[GW (G0W0@r2SCAN)] ScSb₃Se₄Te₂ in Cm, uniaxial ε_[010] = -3%, ε⊥ = 0: calculated min. direct gap = 1.188 eV
[PBEsol] CoCu3Ti3Al in C222: spin polarisation of the electronic states near the Fermi level = 5.47 %, highest spin moment of any atom = 0.507 Bohr magnetons
[r2SCAN] KPrS₂ in R-3m, biaxial ε∥ = +0.8%, (0001) plane: spin polarisation of the electronic states near the Fermi level = 100 %, highest spin moment of any atom = 1.897 Bohr magnetons
[PBEsol] IrNiSi₄ in R-3m, uniaxial ε_[0001] = +1.6%, ε⊥ = 0: density of electronic states g(E) within roughly 0.2 eV on either side of the Fermi level = 0.224 states/eV per atom, E_strain = 3.103 meV/atom, uniaxial stress (tension positive) = 4.215 GPa
[rVV10] C16F8I2 in P21/c, at 4 GPa: CBM effective mass = 2.39 m₀
[r2SCAN] GeSn₈C in R3m: density of electronic states g(E) within roughly 0.2 eV on either side of the Fermi level = 0.202 states/eV per atom
[PBEsol] Hg3SbI3 in Pm: lowest optical phonon frequency at Γ (imaginary shown as negative) = 10.52 cm⁻¹
[HSE06] Ge₄Se₃Te in Pm (remark: doubtful: it includes the strain energy of another functional's geometry): formation enthalpy = -0.15 eV/atom
[vdW-DF3-opt2] In₃Te in Imm2: density of electronic states g(E) within roughly 0.2 eV on either side of the Fermi level = 0.367 states/eV per atom, mean carrier speed at the Fermi energy = 8.434 10⁵ m/s
[MACE-MPA-0 (machine-learned potential)] In₄NSb₃ in R3m, at p = 1.5 GPa: volume per atom = 29.6 Å3/atom
[SevenNet-l3i5 (machine-learned potential)] Sc₃TiO in Pm-3m (remark: not the ground state): polycrystalline P-wave velocity = 6.247 km/s, polycrystalline shear wave velocity = 3.164 km/s, ΘD (elastic) = 403.6 K
[MACE-MPA-0 (machine-learned potential)] YbZn₂P₂ in P-3m1: volume per atom = 19.0 Å3/atom [measured: volume = 19.02 Å³/atom (diffraction)]
[SCAN+rVV10] CrFe₂Ni₅ in I4/mmm, biaxial ε∥ = -1%, (001) plane: density of electronic states g(E) within roughly 0.2 eV on either side of the Fermi level = 0.851 states/eV per atom, spin polarisation of the electronic states near the Fermi level = -1.40 %, highest spin moment of any atom = 2.817 Bohr magnetons
[optPBE-vdW] Mn₅Fe₄Ni in P4/mmm: density of electronic states g(E) within roughly 0.2 eV on either side of the Fermi level = 1.143 states/eV per atom, spin polarisation of the electronic states near the Fermi level = 50.51 %, highest spin moment of any atom = 2.947 Bohr magnetons
[PBEsol] BaMnSb in P4/nmm (remark: not the ground state): formation enthalpy = -0.38 eV/atom
[optB88-vdW] SnSiTe₃ in P-31m, biaxial ε∥ = -1.5%, (0001) plane: density of electronic states g(E) within roughly 0.2 eV on either side of the Fermi level = 0.398 states/eV per atom
[PBEsol] Rh₂Co₃ in Fmmm, at p = 5 GPa: magnetic moment = 1.17 μ_B/atom
[EAM (force field)] Pd3Ag in Cmmm: bulk modulus B = 172 GPa
[HSE06] thortveitite-type In₂Si₂O₇, at p = 3 GPa: calculated band-gap energy = 4.87 eV
[r2SCAN] post-perovskite MgGeO₃ in Cmcm, at p = 2 GPa: volume per atom = 9.0 Å3/atom [measured: MgGeO3 (C2/c) at ambient pressure: volume = 10.88 Å³/atom (293 K, diffraction)]
[MS-PBEl] PtMoO₄ in P2/c: density of electronic states g(E) within roughly 0.4 eV on either side of the Fermi level = 0.392 states/eV per atom
[PBEsol] HfMnRhFe in P4/nmm: density of electronic states g(E) within roughly 0.4 eV on either side of the Fermi level = 0.871 states/eV per atom, spin polarisation of the electronic states near the Fermi level = 47.23 %, highest spin moment of any atom = 3.150 Bohr magnetons, E − E(F-43m ordering) = 49.68 meV/atom
[vdW-DF] gamma-Li₃PO₄, biaxial ε∥ = +1%, (010) plane: calculated band-gap energy = 6.21 eV [measured: unstrained Li3PO4 (Pnma): optical gap = 8.37 eV (single crystal, 78 K, optical absorption edge at K = 100 cm-1)]
[PBEsol] La₂SiO₅ in C2/c: lowest optical phonon frequency at Γ (imaginary shown as negative) = 50.95 cm⁻¹, average high-frequency dielectric constant = 3.595, long-wavelength refractive index n∞ averaged over polarisation directions = 1.896 [measured: La2SiO5 (P21/c): refractive index = 1.875 (at 589 nm, greatest principal value)]
[mTASK] Cd₅Se₃Te₂ in C2/m, at p = 1.5 GPa: density of electronic states g(E) within roughly 0.2 eV on either side of the Fermi level = 0.072 states/eV per atom
[HSE06] AlInS₂ in R-3m (remark: doubtful: it includes the strain energy of another functional's geometry): formation enthalpy = -0.79 eV/atom
[rMS-RPBEl] Pd2In3 in P63/mmc: formation enthalpy = -0.37 eV/atom [measured: Pd2In3 (P-3m1): formation enthalpy = -285 kJ/mol (at 300 K, by direct drop calorimetry)]
[r2SCAN] Nb₂Co₈NiTa in P3m1: magnetic moment = 0.87 μ_B/atom
[optPBE-vdW] TaMo₈ in I4/mmm, biaxial ε∥ = +1.5%, (100) plane: density of electronic states g(E) within roughly 0.2 eV on either side of the Fermi level = 0.589 states/eV per atom, E_strain = 10.16 meV/atom, mean in-plane stress (negative in compression) = 6.839 GPa
[SCAN+rVV10] Ca4NiO6 in R-3c: formation enthalpy = -2.77 eV/atom
[r2SCAN] IrGe₂ in C2/m: volume per atom = 16.4 Å3/atom
[MGGAC] moganite (SiO₂), uniaxial strain ε = +1.5% along [100]: harmonic mean of the directional hole effective masses = 3.152 m₀